First-principles data

Q: What does MS-PBEl give for Ti<sub>2</sub>O<sub>3</sub> (titanium(III) oxide) (C2/m, No. 12)?
A: The computed bandgap is 0.00 eV.
Experiment gives Ti2O3 (corundum, R-3c) a band gap of 0.2 eV (optical conductivity).

Q: What does HSE06 give for AgAlSe<sub>2</sub> (silver aluminum selenide) (P3m1, No. 156) (uniaxial strain ε = +1.5% along [1-100])?
A: The computed minimum direct band gap is 1.974 eV, the E(ε) − E(0) is 1.132 meV atom⁻¹ and the uniaxial stress (tension positive) is 1.093 GPa.
Measurements on unstrained AgAlSe2 (chalcopyrite, I-42d) find a band gap of 2.55 eV.

Task: estimate the HSE06 result for ordered TiSi<sub>0.5</sub>Ge<sub>0.5</sub> (Cmmm, No. 65).
Answer: density of states within about 0.2 eV of the Fermi energy 0.305 states/eV per atom

Task: estimate the HSE06 result for BaPbMo2O6 (Fm-3m).
Answer: bulk modulus 207 GPa